First-principles data

When ZrAl3-type MnPd<sub>3</sub> (-4.5% equibiaxial strain in (001)) is calculated with r²SCAN, the cell length a is 3.741 angstrom, the c-axis length is 16.55 angstrom, the calculated density is 10.73 g/cc, the mean nearest-neighbour (NN) spacing is 2.645 angstrom, the minimum first-shell distance around Mn is 2.646 angstrom and the first-shell Mn bond distance (max.) is 2.808 angstrom. In the lab, unstrained MnPd3 (I4/mmm) shows a = 3.913, c = 15.496 Å (diffraction).

When W2Zr3C5 (space group R-3m) is calculated with r²SCAN, the cell length a is 3.241 angstrom, the c-axis length is 39.23 angstrom, the calculated density is 9.791 g/cc and the mean nearest-neighbour (NN) spacing is 2.260 angstrom.

When Nb4Co3Ni3Cu2 (space group Pm) (-0.8% biaxial strain in the (001) plane) is calculated with r²SCAN, the cell length a is 4.741 angstrom, the b-axis lattice constant is 7.613 angstrom, the c-axis length is 4.818 angstrom, the calculated density is 9.327 g/cc, the mean nearest-neighbour (NN) spacing is 2.464 angstrom and the minimum first-shell distance around Nb is 2.681 angstrom.

We ran HSE on 27H-carborundum (space group P3m1) (+0.5% uniaxial deformation along [11-20]) and found that its cell length a is 3.075 angstrom, its c-axis length is 67.83 angstrom, its calculated density is 3.227 g/cc, its mean nearest-neighbour (NN) spacing is 1.882 angstrom, its minimum first-shell distance around Si is 1.881 angstrom and its first-shell Si bond distance (max.) is 1.891 angstrom. When unstrained SiC (27H, P3m1) is measured, a = 3.079, c = 67.996 Å. When unstrained SiC (α, P63mc) is measured, the density is 3.2 g/cm³ (ceramic, sintered).